DFT results

tetragonal Nb12Ta2Ti in I4/m, No. 87 was studied in LDA, where its computed band gap equals 0.0 eV.
Within r²SCAN+rVV10, orthorhombic CoCu3Ni4 in Cmmm, No. 65 (remark: doubtful: it includes the strain energy of another functional's geometry) is found to have an E_form of 0.1 eV atom⁻¹.
monoclinic Bi2SSeTe in C2/m, No. 12 was studied in PBEsol+D3(BJ), where its E_form equals -0.4 eV atom⁻¹.
hexagonal C2CdInZr4 in P-6m2, No. 187 was studied in r²SCAN, where its near-Fermi-level density of states (DOS, window half-width ≈ 0.2 eV) equals 0.506 states/eV per atom.
Pb5SnZnSe7 in R3m was studied in BEEF-vdW, where its computed minimum direct band gap equals 0.801 eV.
Within PET-OMat-S (machine-learned potential), rhombohedral MgPb2Sn2Te5 in R3m, No. 160 is found to have a C44 of 29.26 GPa, a Poisson's ratio (Hill) of 0.294, a v_L (polycrystal) of 3.087 km s⁻¹, a transverse acoustic velocity v_T in polycrystalline form of 1.668 km s⁻¹ and an elastic-constant Debye temperature T_D of 173.3 K.
Within rev-vdW-DF2, monoclinic S in P2_1/c, No. 14 (remark: doubtful) is found to have a m_e* of 1.54 mₑ.
TiV2NiSi2 in R-3m was studied in PET-OMat-S (machine-learned potential), where its lowest optical-branch frequency at the BZ center (negative for an imaginary mode) equals 166.2 cm^-1.
Within r²SCAN+D3(BJ), trigonal HfTe6Ti2 in P-31c, No. 163 is found to have a near-Fermi-level density of states (DOS, window half-width ≈ 0.4 eV) of 0.426 states/eV per atom and an energy relative to the P-31m ordering with 67% unlike pairs of -0.448 meV atom⁻¹.
monoclinic Br14C22 in C2/m, No. 12 was studied in r²SCAN+D3(BJ), where its volumetric mass density equals 3.175 g/cm^3, its ⟨d_NN⟩ equals 1.562 Å, its cell parameter a equals 14.14 Å, its b-axis length equals 9.312 Å, its length of lattice vector c equals 11.21 Å and its conventional-cell β equals 101.3 degrees.
tetragonal AgAlInLiS4 in I-4, No. 82 was studied in HSE, where its cell parameter a equals 5.731 Å, its length of lattice vector c equals 10.77 Å, its volumetric mass density equals 3.614 g/cm^3, its ⟨d_NN⟩ equals 2.349 Å, its shortest Li–neighbor distance in the first coordination shell equals 2.440 Å and its d_max from Li to its first coordination shell equals 2.440 Å.
Within r²SCAN, tetragonal Cd3Fe4Ge in P4/mmm, No. 123 (in the unit cell of Fe4Al3Ge) (remark: doubtful: it relaxed to a cell whose proportions differ from the given one's by over 8%) is found to have a net magnetic moment μ of 1.0 Bohr magnetons per atom.
Within r²SCAN+rVV10, monoclinic Al7CoMoNb2 in Cm, No. 8 is found to have an atomic volume of 15 A^3/atom.
A15 IrV3 in Pm-3n, No. 223 (+4.5% shear deformation between [110] and [001]) was studied in MS2 (remark: doubtful), where its near-Fermi-level density of states (DOS, window half-width ≈ 0.2 eV) equals 0.621 states/eV per atom.
Within GGA-PBEsol, ScF3 in P63/mmc is found to have an atomic volume of 10 A^3/atom. When ScF3 (Pm-3m) is measured, the volume is 16.15 Å³/atom (300 K, diffraction).
Ag2CuAl4 in R3m (-3% biaxial strain in the (0001) plane) was studied in r²SCAN (remark: doubtful), where its strain energy per atom equals 17.21 meV atom⁻¹.
Within r²SCAN, IrCuS4 in Cmmm is found to have a volumetric mass density of 5.940 g/cm^3, a ⟨d_NN⟩ of 2.317 Å, a cell parameter a of 7.512 Å, a b-axis length of 7.947 Å, a length of lattice vector c of 3.596 Å and a mean S-site bond distance (CN = 3) of 2.346 Å.
tetragonal C2Si2Y3 in I4/mmm, No. 139 was studied in GGA-PBEsol, where its volumetric mass density equals 4.739 g/cm^3, its ⟨d_NN⟩ equals 2.171 Å, its cell parameter a equals 3.540 Å, its length of lattice vector c equals 19.40 Å and its mean distance between the Y site and its first-shell neighbors equals 3.059 Å.
Within HSE, monoclinic Fe2Pt4S3Se in Cm, No. 8 (remark: doubtful: it includes the strain energy of another functional's geometry) is found to have an E_form of 0.1 eV atom⁻¹.
Within HSE, cubic Ca2O7Ta2 in Fd-3m, No. 227 (+1.6% uniaxial strain parallel to [111]) is found to have a computed band gap of 3.7 eV.
Na2PbI4 in Imma (Imma order with 62% unlike pairs) was studied in LDA (remark: doubtful: it includes the strain energy of another functional's geometry), where its ΔE vs. Cmmm order equals 44.16 meV atom⁻¹.
Within MACE-MPA-0 (machine-learned potential), hexagonal AuGaO2 in P6_3/mmc, No. 194 (in the unit cell of AgGaO2) (remark: without LO-TO splitting) is found to have a highest Γ-point phonon frequency of 586 cm^-1.
monoclinic Al2InN2Sb in Cm, No. 8 was studied in GGA-PBEsol (remark: without LO-TO splitting), where its highest Γ-point phonon frequency equals 806 cm^-1.
Within AM05, orthorhombic CGeSn6 in Cmm2, No. 35 (remark: doubtful) is found to have a near-Fermi-level density of states (DOS, window half-width ≈ 0.2 eV) of 0.253 states/eV per atom.